First-principles data

Formula  Symmetry  Case  Method  Remark  Result  experiment
MgGa2GeN4  I-42m, No. 121  temperature: 300  Boltzmann equation in the hybrid HSE06  -  mean lattice thermal conductivity in HSE06 at 300 K 91.2 W/(m K); lattice thermal conductivity in its worst direction at 300 K by the Boltzmann equation in HSE06 90.84 W/(m K); ratio of the best direction's lattice thermal conductivity to the worst's at 300 K by the Boltzmann equation in HSE06 1.01; mean width of the phonons, as a share of their frequency, at 300 K by the Boltzmann equation in HSE06 0.41 %; share of the lattice thermal conductivity that is tunnelling between modes at 300 K by the Boltzmann equation in HSE06 0.15 %  -
Ca2Sn3O8  R-3m, No. 166  temperature: 300  Boltzmann equation in the hybrid HSE06  -  mean lattice thermal conductivity in HSE06 at 300 K 14.7 W/(m K); lattice thermal conductivity in its worst direction at 300 K by the Boltzmann equation in HSE06 9.54 W/(m K); ratio of the best direction's lattice thermal conductivity to the worst's at 300 K by the Boltzmann equation in HSE06 1.81; mean width of the phonons, as a share of their frequency, at 300 K by the Boltzmann equation in HSE06 1.08 %; share of the lattice thermal conductivity that is tunnelling between modes at 300 K by the Boltzmann equation in HSE06 2.21 %  -
FeCrF6  P312, No. 149  temperature: 300  Boltzmann equation in the hybrid HSE06  without scattering by spins  mean lattice thermal conductivity in HSE06 at 300 K 12.4 W/(m K); lattice thermal conductivity in its worst direction at 300 K by the Boltzmann equation in HSE06 10.34 W/(m K); ratio of the best direction's lattice thermal conductivity to the worst's at 300 K by the Boltzmann equation in HSE06 1.60  -
Cs6MgTl6Ge6  R-3, No. 148  temperature: 300  Boltzmann equation in the hybrid HSE06  -  mean lattice thermal conductivity in HSE06 at 300 K 0.23 W/(m K); lattice thermal conductivity in its worst direction at 300 K by the Boltzmann equation in HSE06 0.21 W/(m K); ratio of the best direction's lattice thermal conductivity to the worst's at 300 K by the Boltzmann equation in HSE06 1.09; mean width of the phonons, as a share of their frequency, at 300 K by the Boltzmann equation in HSE06 6.71 %; share of the lattice thermal conductivity that is tunnelling between modes at 300 K by the Boltzmann equation in HSE06 28.12 %  -
K2MgV2O7  P-421m  temperature: 300  Boltzmann equation in the hybrid HSE06  -  mean lattice thermal conductivity in HSE06 at 300 K 1.18 W/(m K); lattice thermal conductivity in its worst direction at 300 K by the Boltzmann equation in HSE06 0.58 W/(m K); ratio of the best direction's lattice thermal conductivity to the worst's at 300 K by the Boltzmann equation in HSE06 2.57; mean width of the phonons, as a share of their frequency, at 300 K by the Boltzmann equation in HSE06 5.98 %; share of the lattice thermal conductivity that is tunnelling between modes at 300 K by the Boltzmann equation in HSE06 39.61 %  -
TlCuO  P21/c, No. 14  temperature: 300  Boltzmann equation in the hybrid HSE06  relaxed again to a volume 10% larger than its try's  mean lattice thermal conductivity in HSE06 at 300 K 0.29 W/(m K); lattice thermal conductivity in its worst direction at 300 K by the Boltzmann equation in HSE06 0.27 W/(m K); ratio of the best direction's lattice thermal conductivity to the worst's at 300 K by the Boltzmann equation in HSE06 1.17; mean width of the phonons, as a share of their frequency, at 300 K by the Boltzmann equation in HSE06 6.77 %; share of the lattice thermal conductivity that is tunnelling between modes at 300 K by the Boltzmann equation in HSE06 50.85 %  -
MgGa2N2  R-3m, No. 166  temperature: 300  Boltzmann equation in the hybrid HSE06  -  mean lattice thermal conductivity in HSE06 at 300 K 22.9 W/(m K); lattice thermal conductivity in its worst direction at 300 K by the Boltzmann equation in HSE06 22.76 W/(m K); ratio of the best direction's lattice thermal conductivity to the worst's at 300 K by the Boltzmann equation in HSE06 1.01; mean width of the phonons, as a share of their frequency, at 300 K by the Boltzmann equation in HSE06 1.37 %; share of the lattice thermal conductivity that is tunnelling between modes at 300 K by the Boltzmann equation in HSE06 0.75 %  -
Ra2SiO4  Pnma, No. 62  temperature: 300  Boltzmann equation in the hybrid HSE06  -  mean lattice thermal conductivity in HSE06 at 300 K 0.86 W/(m K); lattice thermal conductivity in its worst direction at 300 K by the Boltzmann equation in HSE06 0.71 W/(m K); ratio of the best direction's lattice thermal conductivity to the worst's at 300 K by the Boltzmann equation in HSE06 1.38; mean width of the phonons, as a share of their frequency, at 300 K by the Boltzmann equation in HSE06 6.28 %; share of the lattice thermal conductivity that is tunnelling between modes at 300 K by the Boltzmann equation in HSE06 31.24 %  -
zinc-blende aluminum nitride  -  temperature: 300  Boltzmann equation in the hybrid HSE06  -  mean lattice thermal conductivity in HSE06 at 300 K 314.0 W/(m K); lattice thermal conductivity in its worst direction at 300 K by the Boltzmann equation in HSE06 313.60 W/(m K); ratio of the best direction's lattice thermal conductivity to the worst's at 300 K by the Boltzmann equation in HSE06 1.00; mean width of the phonons, as a share of their frequency, at 300 K by the Boltzmann equation in HSE06 0.18 %; share of the lattice thermal conductivity that is tunnelling between modes at 300 K by the Boltzmann equation in HSE06 0.57 %  AlN (wurtzite, P63mc): thermal conductivity 260 W/(m K)
3R-CuRhO2  -  temperature: 300  Boltzmann equation in the hybrid HSE06  -  mean lattice thermal conductivity in HSE06 at 300 K 111.9 W/(m K); lattice thermal conductivity in its worst direction at 300 K by the Boltzmann equation in HSE06 100.44 W/(m K); ratio of the best direction's lattice thermal conductivity to the worst's at 300 K by the Boltzmann equation in HSE06 1.17; mean width of the phonons, as a share of their frequency, at 300 K by the Boltzmann equation in HSE06 0.36 %; share of the lattice thermal conductivity that is tunnelling between modes at 300 K by the Boltzmann equation in HSE06 0.07 %  -
half-Heusler ScNiSb  -  temperature: 300  Boltzmann equation in the hybrid HSE06  -  mean lattice thermal conductivity in HSE06 at 300 K 14.4 W/(m K); lattice thermal conductivity in its worst direction at 300 K by the Boltzmann equation in HSE06 14.43 W/(m K); ratio of the best direction's lattice thermal conductivity to the worst's at 300 K by the Boltzmann equation in HSE06 1.00; mean width of the phonons, as a share of their frequency, at 300 K by the Boltzmann equation in HSE06 0.46 %; share of the lattice thermal conductivity that is tunnelling between modes at 300 K by the Boltzmann equation in HSE06 0.33 %  thermal conductivity 8.1 W/(m K) (295 K, measured total)
Na3AlAs2  Ibam, No. 72  temperature: 300  Boltzmann equation in the hybrid HSE06  -  mean lattice thermal conductivity in HSE06 at 300 K 1.06 W/(m K); lattice thermal conductivity in its worst direction at 300 K by the Boltzmann equation in HSE06 0.93 W/(m K); ratio of the best direction's lattice thermal conductivity to the worst's at 300 K by the Boltzmann equation in HSE06 1.40; mean width of the phonons, as a share of their frequency, at 300 K by the Boltzmann equation in HSE06 6.55 %; share of the lattice thermal conductivity that is tunnelling between modes at 300 K by the Boltzmann equation in HSE06 22.08 %  -
Mg3ZnTi4O12  R3, No. 146  temperature: 300  Boltzmann equation in the hybrid HSE06  -  mean lattice thermal conductivity in HSE06 at 300 K 6.2 W/(m K); lattice thermal conductivity in its worst direction at 300 K by the Boltzmann equation in HSE06 5.79 W/(m K); ratio of the best direction's lattice thermal conductivity to the worst's at 300 K by the Boltzmann equation in HSE06 1.09; mean width of the phonons, as a share of their frequency, at 300 K by the Boltzmann equation in HSE06 2.46 %; share of the lattice thermal conductivity that is tunnelling between modes at 300 K by the Boltzmann equation in HSE06 13.60 %  -
Li3Ti4NbO12  R3, No. 146  temperature: 300  Boltzmann equation in the hybrid HSE06  -  mean lattice thermal conductivity in HSE06 at 300 K 1.9 W/(m K); lattice thermal conductivity in its worst direction at 300 K by the Boltzmann equation in HSE06 1.89 W/(m K); ratio of the best direction's lattice thermal conductivity to the worst's at 300 K by the Boltzmann equation in HSE06 1.06; mean width of the phonons, as a share of their frequency, at 300 K by the Boltzmann equation in HSE06 6.55 %; share of the lattice thermal conductivity that is tunnelling between modes at 300 K by the Boltzmann equation in HSE06 54.95 %  -
cristobalite-type boron phosphate  I-4, No. 82  temperature: 300  Boltzmann equation in the hybrid HSE06  -  mean lattice thermal conductivity in HSE06 at 300 K 48.3 W/(m K); lattice thermal conductivity in its worst direction at 300 K by the Boltzmann equation in HSE06 42.89 W/(m K); ratio of the best direction's lattice thermal conductivity to the worst's at 300 K by the Boltzmann equation in HSE06 1.19; mean width of the phonons, as a share of their frequency, at 300 K by the Boltzmann equation in HSE06 0.72 %; share of the lattice thermal conductivity that is tunnelling between modes at 300 K by the Boltzmann equation in HSE06 0.43 %  -
ZnGeTeO6  P42nm, No. 102  temperature: 300  Boltzmann equation in the hybrid HSE06  -  mean lattice thermal conductivity in HSE06 at 300 K 15.5 W/(m K); lattice thermal conductivity in its worst direction at 300 K by the Boltzmann equation in HSE06 15.33 W/(m K); ratio of the best direction's lattice thermal conductivity to the worst's at 300 K by the Boltzmann equation in HSE06 1.04; mean width of the phonons, as a share of their frequency, at 300 K by the Boltzmann equation in HSE06 1.20 %; share of the lattice thermal conductivity that is tunnelling between modes at 300 K by the Boltzmann equation in HSE06 3.10 %  -